Simulation summary

Formula	Symmetry	Case	Theory	Remark	Result	experimental value
orthorhombic Ag1 S3 Sn1 Tl1	Cmcm	biaxial ε$_{∥}$ = +1.6%, (001) plane	HSEsol	-	photon energy at which the absorption coefficient reaches 10 μm⁻¹ 2.017 eV; optical reflectance for 589 nm light 33.71 %; refractive index at 589 nm 3.675; refractive index at 193 nm 1.463; extinction coefficient κ (λ = 193 nm) 1.848	-
orthorhombic Cd3 Ge1 S3 Te1	Amm2	lattice fixed to that of Cd$_{3}$SnS$_{3}$Te	DFT-r2SCAN	-	photon energy at which the absorption coefficient reaches 10 μm⁻¹ 1.672 eV; optical reflectance for 589 nm light 39.64 %; refractive index at 589 nm 3.428; extinction coefficient κ (λ = 589 nm) 1.763; refractive index at 193 nm 1.442; extinction coefficient κ (λ = 193 nm) 1.537	-
monoclinic Al1 Bi1 O3	C2/m	biaxial ε$_{∥}$ = -2%, (001) plane	DFT-r2SCAN	-	photon energy at which the absorption coefficient reaches 10 μm⁻¹ 3.684 eV; optical reflectance for 589 nm light 16.96 %; refractive index at 589 nm 2.400; extinction coefficient κ (λ = 589 nm) 0.000; refractive index at 193 nm 2.000; extinction coefficient κ (λ = 193 nm) 1.275	-
stannite copper zinc silicon sulfide	I-42m	-	DFT-PBEsol	-	photon energy at which the absorption coefficient reaches 10 μm⁻¹ 2.482 eV; optical reflectance for 589 nm light 28.36 %; refractive index at 589 nm 3.263; extinction coefficient κ (λ = 589 nm) 0.218; refractive index at 193 nm 2.520; extinction coefficient κ (λ = 193 nm) 1.875	-
orthorhombic nickel tantalate (NiTa$_{2}$O$_{6}$)	Cmmm	-	PBE0	not the ground state	photon energy at which the absorption coefficient reaches 10 μm⁻¹ 5.137 eV; optical reflectance for 589 nm light 13.47 %; refractive index at 589 nm 2.159; extinction coefficient κ (λ = 589 nm) 0.000; refractive index at 193 nm 2.834; extinction coefficient κ (λ = 193 nm) 0.620	-
TiSn3SSe7	Pm	-1.6% biaxial strain in the (001) plane	MGGAC	doubtful: so small a gap may close between the k-points	photon energy at which the absorption coefficient reaches 10 μm⁻¹ 1.313 eV; optical reflectance for 589 nm light 28.19 %; refractive index at 589 nm 3.081; extinction coefficient κ (λ = 589 nm) 0.712; refractive index at 193 nm 2.319; extinction coefficient κ (λ = 193 nm) 2.205	-
orthorhombic copper(I) dicyanamide (CuC$_{2}$N$_{3}$)	Cmcm	under +1.2% shear between [001] and [100]	r2SCAN+D3(BJ)	-	photon energy at which the absorption coefficient reaches 10 μm⁻¹ 2.788 eV; optical reflectance for 589 nm light 17.53 %; refractive index at 589 nm 2.441; extinction coefficient κ (λ = 589 nm) 0.000; refractive index at 193 nm 1.606; extinction coefficient κ (λ = 193 nm) 1.156	-
trigonal Be1 Ge1 Na2 P2	P3m1	lattice fixed to that of Na$_{2}$BeGeAs$_{2}$	DFT (LDA)	-	photon energy at which the absorption coefficient reaches 10 μm⁻¹ 1.730 eV; optical reflectance for 589 nm light 41.84 %; refractive index at 589 nm 4.349; extinction coefficient κ (λ = 589 nm) 1.139; refractive index at 193 nm 1.273; extinction coefficient κ (λ = 193 nm) 2.336	-
orthorhombic selenium dioxide (SeO$_{2}$)	Pmc2$_{1}$	biaxial ε$_{∥}$ = -2%, (010) plane	DSH	-	photon energy at which the absorption coefficient reaches 10 μm⁻¹ 6.891 eV; optical reflectance for 589 nm light 10.13 %; refractive index at 589 nm 1.934; extinction coefficient κ (λ = 589 nm) 0.000; refractive index at 193 nm 2.509; extinction coefficient κ (λ = 193 nm) 0.000	unstrained SeO2 (P42/mbc): refractive index 1.76 (at 589 nm)
tetragonal magnesium acetylide (MgC$_{2}$)	P4$_{2}$/mnm	-	DFT-r2SCAN	-	photon energy at which the absorption coefficient reaches 10 μm⁻¹ 4.986 eV; optical reflectance for 589 nm light 13.38 %; refractive index at 589 nm 2.153; extinction coefficient κ (λ = 589 nm) 0.000; refractive index at 193 nm 2.927; extinction coefficient κ (λ = 193 nm) 1.897	-
cubic F3 Tl1 Yb1	Pm-3m	-	DFT-r2SCAN	-	photon energy at which the absorption coefficient reaches 10 μm⁻¹ 5.040 eV; optical reflectance for 589 nm light 7.794 %; refractive index at 589 nm 1.775; extinction coefficient κ (λ = 589 nm) 0.000; refractive index at 193 nm 2.166; extinction coefficient κ (λ = 193 nm) 0.854	-
orthorhombic C1 Se1	Pnma	at p = 0.5 GPa	DFT (LDA)	-	photon energy at which the absorption coefficient reaches 10 μm⁻¹ 2.743 eV; optical reflectance for 589 nm light 17.39 %; refractive index at 589 nm 2.430; extinction coefficient κ (λ = 589 nm) 0.000; refractive index at 193 nm 1.107; extinction coefficient κ (λ = 193 nm) 0.229	-
Ti2SiGeO8	I-4m2	-	DFT-HSE06	-	photon energy at which the absorption coefficient reaches 10 μm⁻¹ 4.798 eV; optical reflectance for 589 nm light 13.37 %; refractive index at 589 nm 2.153; extinction coefficient κ (λ = 589 nm) 0.000; refractive index at 193 nm 2.561; extinction coefficient κ (λ = 193 nm) 1.306	-
SrMgO4	C2	+1% biaxial strain in the (100) plane	RS-DDH	-	photon energy at which the absorption coefficient reaches 10 μm⁻¹ 6.604 eV; optical reflectance for 589 nm light 6.395 %; refractive index at 589 nm 1.677; extinction coefficient κ (λ = 589 nm) 0.000; refractive index at 193 nm 2.059; extinction coefficient κ (λ = 193 nm) 0.016	-
In4GaB2P7	Imm2	+2% biaxial strain in the (010) plane	DFT-HSE06	-	photon energy at which the absorption coefficient reaches 10 μm⁻¹ 2.675 eV; optical reflectance for 589 nm light 31.47 %; refractive index at 589 nm 3.550; extinction coefficient κ (λ = 589 nm) 0.139; refractive index at 193 nm 1.835; extinction coefficient κ (λ = 193 nm) 2.872	-
chalcopyrite cadmium tin arsenide	-	-	mTASK	-	photon energy at which the absorption coefficient reaches 10 μm⁻¹ 1.841 eV; optical reflectance for 589 nm light 35.67 %; refractive index at 589 nm 3.763; extinction coefficient κ (λ = 589 nm) 0.843; refractive index at 193 nm 1.741; extinction coefficient κ (λ = 193 nm) 2.256	refractive index 3.7 (experimental value quoted from a compilation)
monoclinic Li2 Na2 O2 S2 Ti1	C2/m	at p = 4 GPa	DFT-r2SCAN	-	photon energy at which the absorption coefficient reaches 10 μm⁻¹ 2.034 eV; optical reflectance for 589 nm light 25.24 %; refractive index at 589 nm 2.878; extinction coefficient κ (λ = 589 nm) 0.600; refractive index at 193 nm 1.771; extinction coefficient κ (λ = 193 nm) 1.078	-
pyrite-type TiO2	Pa-3	-	GW (G0W0@PBEsol)	-	photon energy at which the absorption coefficient reaches 10 μm⁻¹ 3.516 eV; optical reflectance for 589 nm light 23.50 %; refractive index at 589 nm 2.882; extinction coefficient κ (λ = 589 nm) 0.000; refractive index at 193 nm 2.094; extinction coefficient κ (λ = 193 nm) 1.175	TiO2 (anatase, I41/amd): refractive index 2.55 (powder)
cinnabar-type mercury selenide	P3$_{2}$21	under +3.6% shear between [11-20] and [1-100]	r2SCAN+D3(BJ)	-	photon energy at which the absorption coefficient reaches 10 μm⁻¹ 2.257 eV; optical reflectance for 589 nm light 36.85 %; refractive index at 589 nm 4.079; extinction coefficient κ (λ = 589 nm) 0.200; refractive index at 193 nm 1.093; extinction coefficient κ (λ = 193 nm) 1.744	unstrained HgSe (F-43m): refractive index 3.46 (at 589 nm)
rhombohedral ordered LaAl$_{0.5}$In$_{0.5}$O$_{3}$	R-3	lattice fixed to that of La$_{2}$ScAlO$_{6}$	QSGW	-	photon energy at which the absorption coefficient reaches 10 μm⁻¹ 7.705 eV; optical reflectance for 589 nm light 10.21 %; refractive index at 589 nm 1.939; extinction coefficient κ (λ = 589 nm) 0.000; refractive index at 193 nm 2.254; extinction coefficient κ (λ = 193 nm) 0.000	-
tetragonal Be1 Ca1 O2	I-42d	biaxial ε$_{∥}$ = +1%, (001) plane	DFT-r2SCAN	-	photon energy at which the absorption coefficient reaches 10 μm⁻¹ 6.187 eV; optical reflectance for 589 nm light 9.247 %; refractive index at 589 nm 1.874; extinction coefficient κ (λ = 589 nm) 0.000; refractive index at 193 nm 2.575; extinction coefficient κ (λ = 193 nm) 0.357	-
CuGa4AlTe8	P-42m	-	Hartree-Fock	-	photon energy at which the absorption coefficient reaches 10 μm⁻¹ 6.410 eV; optical reflectance for 589 nm light 14.62 %; refractive index at 589 nm 2.238; extinction coefficient κ (λ = 589 nm) 0.000; refractive index at 193 nm 3.092; extinction coefficient κ (λ = 193 nm) 0.155	-
orthorhombic Ge1 N1 O2 Sc1	Imma	lattice fixed to that of ScTiNO$_{2}$	DFT-HSE06	-	photon energy at which the absorption coefficient reaches 10 μm⁻¹ 3.796 eV; optical reflectance for 589 nm light 17.03 %; refractive index at 589 nm 2.405; extinction coefficient κ (λ = 589 nm) 0.013; refractive index at 193 nm 2.474; extinction coefficient κ (λ = 193 nm) 1.258	-
trigonal Cs6 O1 Te2	P-3m1	at p = 0.5 GPa	DFT-HSE06	-	photon energy at which the absorption coefficient reaches 10 μm⁻¹ 3.345 eV; optical reflectance for 589 nm light 13.29 %; refractive index at 589 nm 2.147; extinction coefficient κ (λ = 589 nm) 0.000; refractive index at 193 nm 1.349; extinction coefficient κ (λ = 193 nm) 1.066	-
monoclinic Ag1 In1 O1 S1	P2$_{1}$/c	-	DFT-r2SCAN	doubtful	photon energy at which the absorption coefficient reaches 10 μm⁻¹ 3.108 eV; optical reflectance for 589 nm light 19.53 %; refractive index at 589 nm 2.566; extinction coefficient κ (λ = 589 nm) 0.196; refractive index at 193 nm 1.811; extinction coefficient κ (λ = 193 nm) 1.324	-
rhombohedral Ba1 Ni1 O8 S2	R-3	lattice fixed to that of BaNiSe$_{2}$O$_{8}$	DFT-PBEsol	-	photon energy at which the absorption coefficient reaches 10 μm⁻¹ 2.892 eV; optical reflectance for 589 nm light 9.408 %; refractive index at 589 nm 1.885; extinction coefficient κ (λ = 589 nm) 0.000; refractive index at 193 nm 2.105; extinction coefficient κ (λ = 193 nm) 0.141	-
T-yttrium niobate	-	biaxial ε$_{∥}$ = -1%, (001) plane	DFT-HSE06	-	photon energy at which the absorption coefficient reaches 10 μm⁻¹ 5.902 eV; optical reflectance for 589 nm light 12.76 %; refractive index at 589 nm 2.111; extinction coefficient κ (λ = 589 nm) 0.000; refractive index at 193 nm 3.002; extinction coefficient κ (λ = 193 nm) 0.766	-
orthorhombic Cu2 Hg1 Se4 Si1	Pmn2$_{1}$	-	DFT-r2SCAN	-	photon energy at which the absorption coefficient reaches 10 μm⁻¹ 1.787 eV; optical reflectance for 589 nm light 30.95 %; refractive index at 589 nm 3.330; extinction coefficient κ (λ = 589 nm) 0.737; refractive index at 193 nm 2.248; extinction coefficient κ (λ = 193 nm) 1.701	-
rhombohedral C2 K1 O6 Sc1	R-3	-	MN15	-	photon energy at which the absorption coefficient reaches 10 μm⁻¹ 8.861 eV; optical reflectance for 589 nm light 4.744 %; refractive index at 589 nm 1.557; extinction coefficient κ (λ = 589 nm) 0.000; refractive index at 193 nm 1.680; extinction coefficient κ (λ = 193 nm) 0.000	-
rhombohedral Br6 Ca2 K1 Tl1	R3	-	sX-LDA	-	photon energy at which the absorption coefficient reaches 10 μm⁻¹ 5.087 eV; optical reflectance for 589 nm light 8.968 %; refractive index at 589 nm 1.855; extinction coefficient κ (λ = 589 nm) 0.000; refractive index at 193 nm 2.153; extinction coefficient κ (λ = 193 nm) 1.154	-
cubic Cs1 F3 Yb1	Pm-3m	-	DFT-r2SCAN	-	photon energy at which the absorption coefficient reaches 10 μm⁻¹ 9.226 eV; optical reflectance for 589 nm light 4.813 %; refractive index at 589 nm 1.562; extinction coefficient κ (λ = 589 nm) 0.000; refractive index at 193 nm 1.682; extinction coefficient κ (λ = 193 nm) 0.000	-
trigonal Ag1 Al1 Ba1 F6	P312	-	DFT-HSE06	-	photon energy at which the absorption coefficient reaches 10 μm⁻¹ 8.294 eV; optical reflectance for 589 nm light 3.168 %; refractive index at 589 nm 1.433; extinction coefficient κ (λ = 589 nm) 0.000; refractive index at 193 nm 1.537; extinction coefficient κ (λ = 193 nm) 0.015	-